Within r²SCAN, Re2FeSi(1 1 2) (Imm2) (remark: on the second side of (112), N next to Fe and Re, H to Fe) is found to have an activation barrier Ea for dissociative adsorption of NH3(g) calculated with the r2SCAN functional of 0.11 eV, an Ea(NH3* dissociation, r2SCAN) of 1.14 eV and an ETS for NH3 dissociation in r2SCAN of 0.11 eV. Cu2GeTeS2 (Cc) was studied in r²SCAN, where its volume per atom equals 20.8 A^3/atom. Within r2SCAN+rVV10, Y3GaO (Cmcm) is found to have a volume per atom of 20.9 A^3/atom. Within r²SCAN, NdRh2Sn4 (Pnma) is found to have a volume per atom of 21.4 A^3/atom. Experiment gives NdRh2Sn4 (Pnma) a volume of 21.56 Å³/atom (diffraction). A neutral vacant copper site in K2Dy4Cu4S9 (C2/m) (Cu-rich) was studied in r²SCAN, where its E_form equals 0.53 eV. SrGaSiH (P3m1) was studied in r²SCAN, where its magnetization M equals 0.00 μB/atom. Within the RPA on the volume (on r2SCAN's orbitals), L12 Pd3Pb is found to have a V_RPA of 16.54 A^3/atom. In the lab, it shows a volume of 16.16 Å³/atom (diffraction). CsGaS2-mC16 (C2/c) was studied in r2SCAN+rVV10, where its theoretical density equals 3.67 g/cm³, its signed distance to the hull of all other phases (positive above) equals 27 meV/atom and its E_coh equals 3.73 eV atom⁻¹. CaFe2O6 (P-31m) was studied in r²SCAN, where its maximum atomic magnetic moment μ_max equals 2.30 μ_B, its magnetisation μ0M equals 0.00 T and its energy gain of the FM state over the most stable alternative spin configuration equals -81 meV per magnetic atom. Within r²SCAN, YTa3N6 (P2_1/m) is found to have a volume per atom of 11.4 A^3/atom. Within the study of a defect (r2SCAN, against HSE06's band edges), Ag on La's site in La3Ga5O12 (Ia-3d) is found to have an E_f(defect) at EF = (EV + EC)/2 for the most favorable chemical potentials of 2.10 eV and a defect formation energy at mid-gap on the lowest-energy site under the most favorable growth conditions of 2.10 eV. Within G₀W₀@r2SCAN (with r2SCAN's spin-orbit coupling added), hafnium triselenide (P2_1/m) is found to have a calculated direct bandgap Eg,dir (G0W0 with SOC) of 1.51 eV and a calculated difference between the direct and fundamental band gaps (G0W0+SOC) of 0.41 eV. Within r²SCAN, Mg2GeS4 (Pnma) is found to have a calculated bandgap of 2.76 eV. Within r²SCAN, La3Bi2Te (Immm) is found to have a calculated bandgap of 0.00 eV. Within r2SCAN+rVV10, Cu2SiTe3(1 0 0) (Cc) (remark: may be polar) is found to have a surface energy per unit area of 0.52 J m⁻². Within r²SCAN, the (001) surface of inverse spinel MgGa2O4 (Imma) is found to have an adsorption energy of intact H2 (r²SCAN) of -0.23 eV. Ti4AlGe7 (I-4m2) was studied in r²SCAN, where its theoretical density equals 6.32 g/cm³, its signed distance to the hull of all other phases (positive above) equals 9 meV/atom, its E_coh equals 4.57 eV atom⁻¹ and its density of states at the Fermi energy equals 0.22 per eV per atom. Within PBEsol, URu2Zn (P4/mmm) is found to have a theoretical density of 13.63 g/cm³, a signed distance to the hull of all other phases (positive above) of -95 meV/atom and a density of states at the Fermi energy of 0.57 per eV per atom. RbSnO(AsO4) (Pna21) was studied in HSE06, where its calculated direct band gap equals 4.25 eV, its theoretical density equals 4.66 g/cm³ and its signed distance to the hull of all other phases (positive above) equals -34 meV/atom. zinc phosphinate (Pmma) was studied in the RPA on parting layers (on PBEsol's orbitals, with r2SCAN+rVV10's spacing and relaxation), where its ACFDT-RPA exfoliation energy E_exf equals 12.1 meV/Å². Cu8MgMn7O16 (P-1) was studied in r2SCAN+U, where its formation energy per atom equals -1.55 eV atom⁻¹. Within HSE06, NaSnSbTe3 (P3m1) is found to have a calculated bandgap of 0.75 eV. MnFe2Co3(1 1 0) (P4/mmm) was studied in r²SCAN, where its E_vac − EF equals 4.80 eV. ScZr(10-11) (P-6m2) was studied in the study of a molecule's splitting in DFT (r2SCAN, on a path from the gas that only a learned potential relaxed) (remark: on the Zr side of (10−11)), where its activation barrier Ea for dissociative adsorption of H2(g) calculated with the r2SCAN functional equals 0 eV.